First-principles data

strontium manganite (space group R-3c), (0001)-layered antiferromagnetic order / hybrid DFT (HSE06) / theoretical smallest direct gap: 1.987 eV / largest spin moment on one atom: 2.653 μB / energy relative to the ferromagnetic start: -90.16 meV per Mn atom [experiment: SrMnO3 (4H hexagonal perovskite, P63/mmc): band gap 2.5 eV (film, UV-Vis transmission); SrMnO3 (Pm-3m): ordered moment 2.6 μB (for Mn, 77 K, neutron diffraction)]
Cd2Ga2O5 (cadmium gallium oxide) (space group R3m), fixed Cd2In2O5 cell / hybrid DFT (HSE06) / theoretical smallest direct gap: 1.259 eV
Pb4Zn2Se5Te (space group P3m1) / PBE0 / theoretical smallest direct gap: 2.144 eV
LiVRuSi (lithium vanadium ruthenium silicide) (space group F-43m), fixed LiTaRuSi cell / SG4 / theoretical smallest direct gap: 0.836 eV
Bi2Si3O9 (space group P63/m), at 6 gigapascals / GW (G0W0 from HSE06) / theoretical smallest direct gap: 5.950 eV
LiNbO3-type ZnSnO3 (space group R3c), +1.2% uniaxial strain along [1-100] / DSH / theoretical smallest direct gap: 4.032 eV [experiment: unstrained ZnSnO3 (R3c): band gap 3.4 eV]
skippenite (Bi2Se2Te), +4.5% biaxial strain parallel to (11-20) / rev-vdW-DF2 / theoretical smallest direct gap: 0.544 eV [experiment: unstrained Bi2Se2Te (alloy, R-3m): band gap 0.25 eV (ARPES at 10-80 K)]
GaAl2P3 (space group Cc), +1% uniaxial strain along [100] / DD-PBE0 / theoretical smallest direct gap: 2.552 eV
Ga2TeSe4 (space group I4/m), -1% [001] uniaxial strain / DFT (LDA) / theoretical smallest direct gap: 1.638 eV
GaBSi4As2 (space group I-4) / hybrid DFT (HSE06) / theoretical smallest direct gap: 0.636 eV
RbLi2BrCl2 (space group Immm), +1.6% [010] uniaxial strain / DFT-PBEsol / theoretical smallest direct gap: 4.825 eV
Pb2HfZrO6 (space group Fm-3m), on the lattice of Pb2HfTiO6 / GW (G0W0 from HSE06) / theoretical smallest direct gap: 3.379 eV
Mg2Cu3SbO6 (space group R-3c) / DFT-PBEsol / theoretical smallest direct gap: 1.055 eV
GaBrF (space group P-1) / DFT (LDA) / theoretical smallest direct gap: 2.483 eV
BaSrAgAs (barium strontium silver arsenide) (space group F-43m) / hybrid DFT (HSE06) (remark: doubtful) / theoretical smallest direct gap: 0.927 eV
LaCuO3 (lanthanum copper oxide) (space group Ama2) / WC / theoretical smallest direct gap: 1.101 eV
Sn2Pb6Se6TeS (space group Imm2) / r2SCAN0 / theoretical smallest direct gap: 0.991 eV
TiZr3SSe7 (space group P3m1) / HISS / theoretical smallest direct gap: 1.313 eV
CdBrI (space group P63mc), at 4 gigapascals / DSH / theoretical smallest direct gap: 3.671 eV
Cs2RbSbF6 (space group Fm-3m) / PBE0 / theoretical smallest direct gap: 6.025 eV / median energy of the optical transitions: 14.14 eV
Ba2Ag2Te2Se (space group C2/m) / M08-SO / theoretical smallest direct gap: 3.391 eV
cubic KCdF3 (space group Pm-3m) / evGW0@r2SCAN / theoretical smallest direct gap: 8.755 eV / median energy of the optical transitions: 18.14 eV
B1 cadmium selenide, sheared by +5.4% between the [110] and [001] axes / hybrid DFT (HSE06) (remark: doubtful) / theoretical smallest direct gap: 1.548 eV [experiment: unstrained CdSe (P63mc): band gap 1.7 eV (bulk)]
Zn4Sn3SiP8 (space group C2), +1.2% biaxial strain in the (001) plane / vdW-DF3-opt2 / theoretical smallest direct gap: 0.890 eV